lithium cuprate in Immm, orthorhombic by r²SCAN+U → total magnetic moment per atom 0.00 μB/atom [measured: saturation moment per atom 0.198 μB (single crystal, in a saturating field, 1.45 K, pulsed-field magnetization to 60 T)]
Ba₂Au₂Ge in Immm, orthorhombic by DFT (r2SCAN) → total magnetic moment per atom 0.00 μB/atom
MgTe₆O₁₃ in R3̄, rhombohedral, gap: HSE06 by the Bethe-Salpeter equation (on r²SCAN's bands) → lowest singlet exciton binding energy from the Bethe–Salpeter equation 0.513 eV, splitting between the lowest singlet and the lowest bright exciton 40 meV, energy difference ΔE between the first non-dark singlet state and the lowest singlet state 40 meV, total oscillator strength per unit volume of the lowest-energy bright exciton 2.61 per nm³, lowest bright exciton oscillator strength for optimally polarised light 3.9 per nm³, exciton singlet–triplet splitting 264.4 meV
KScSe₂(101̄7) surface in R3̄m, rhombohedral by DFT (r2SCAN) → E_surf 0.41 J m-2
ThAu2InAl in P4/nmm, (112) surface by DFT (r2SCAN) → adsorption energy of the undissociated NH₃ molecule with the r²SCAN meta-GGA -1.18 eV
Ni₁₂GaTe₂₀Cl₃ in C2/m, monoclinic by r²SCAN+rVV10 → mass density 6.72 g cm⁻³, formation energy with respect to competing phases 35 meV per atom, cohesion energy 3.56 eV per atom, DOS at E_F 0.47 per eV per atom
Rb₂CaSiO₄(100) surface in I4̄, tetragonal by DFT (r2SCAN) → ionization potential 4.85 eV
CuRu₂O₆ in P1̄, triclinic by r²SCAN+U → V/N 13.1 Å³ per atom
Li₉RhPt₆Al₂₀(100) surface in C2/m, monoclinic by r²SCAN+rVV10 → E_surf 1.24 J m-2
B-Nb2O5 in C2/c by DFT (r2SCAN) → mass density 5.22 g cm⁻³, formation energy with respect to competing phases -75 meV per atom, cohesion energy 6.76 eV per atom [measured: density 5.29 g/cm³ (B, X-ray); Nb2O5 (phase not stated): cohesive energy 6.79 eV per atom]
cesium tungstate in Pnma, orthorhombic by r²SCAN+rVV10 → calculated smallest direct band-gap energy E_g,dir 5.57 eV
Ca3GeO5 in P4/ncc by r²SCAN+rVV10 → mass density 3.58 g cm⁻³, formation energy with respect to competing phases 38 meV per atom, cohesion energy 5.68 eV per atom [measured: Ca3GeO5 (triclinic, P-1): density 3.55 g/cm³]
Al₂OTe₂ in P3̄m1, trigonal by r²SCAN+rVV10 → heat of formation -1.33 eV per atom
ordered ZrFeGe₀.₅Si₀.₅ in P6̄, hexagonal by DFT (r2SCAN) → elastic shear modulus 87 GPa, E-modulus 217 GPa
lanthanum zinc titanate in P2₁/c, monoclinic by hybrid DFT (HSE06) → calculated smallest direct band-gap energy E_g,dir 4.69 eV [measured: band gap 3.9 eV (powder, diffuse reflectance)]
ThSn₂GeO₈ in I4̄2m, tetragonal by DFT (r2SCAN) → calculated smallest direct band-gap energy E_g,dir 2.28 eV